PBE+D3 gives Pt3Tm (#221) a lattice constant a of 4.041 Å. Experiment gives it a = 4.042 Å (ordered Cu3Au type). MS2 gives C15 Co2Hf (#227) a lattice constant a of 6.851 Å. Measurements on Co2Hf (Fd-3m) find a = 6.896 Å (C15, 298 K). revPBE+D3 gives D023 Al3Hf a lattice constant a of 3.935 Å and a lattice constant c of 16.887 Å. In experiments on Al3Hf (I4/mmm), a = 3.99, c = 17.15 Å (X-ray diffraction). SCAN gives wurtzite AgI a lattice constant a of 4.618 Å and a lattice constant c of 7.574 Å. Measurements on it find a = 4.599, c = 7.52 Å (β (wurtzite), 296 K, neutron diffraction).